At the r²SCAN level, the (31-1) surface of Sc2Hf2N3 (C2/m) shows an electron work function of 2.78 eV.
According to r²SCAN, Rh2NiSn (Fm-3m) has a V/N of 14.5 Å³/atom. When it is measured, the volume is 14.44 Å³/atom (diffraction).
At the r2SCAN+U level, double perovskite Sm2MgTiO6 shows an E_form of -3.61 eV atom⁻¹.
At the HSE06+D3 level, ordered HgGeAs0.5P1.5 (Cmm2) shows a V/N of 22.2 Å³/atom.
At the r2SCANh level, SrCdSi2P4 (I-4) shows a calculated E_g (direct) of 1.17 eV, a calculated band-gap energy (incl. SOC) of 1.17 eV, a ρ_calc of 3.59 g/cc and a ΔE vs. competing phases of 100 meV atom⁻¹.
According to r²SCAN, AgGaGe2Se6 (Cc) has a ρ_calc of 4.85 g/cc, a ΔE vs. competing phases of 11 meV atom⁻¹ and an E_coh of 3.26 eV atom⁻¹. As measured, AgGaGe2Se6 (orthorhombic, Fdd2) has a density of 4.9592 g/cm³ (X-ray density).
At the r2SCAN0 level, cesium aluminate (Fd-3m) shows an E_form of -2.81 eV atom⁻¹.
According to r2SCAN, with independent particles, Bi6GaO12 (R-3) has an extinction coefficient κ of the film at a wavelength of 365 nm of 0.47 and a refractive index n of the film at 365 nm of 2.74.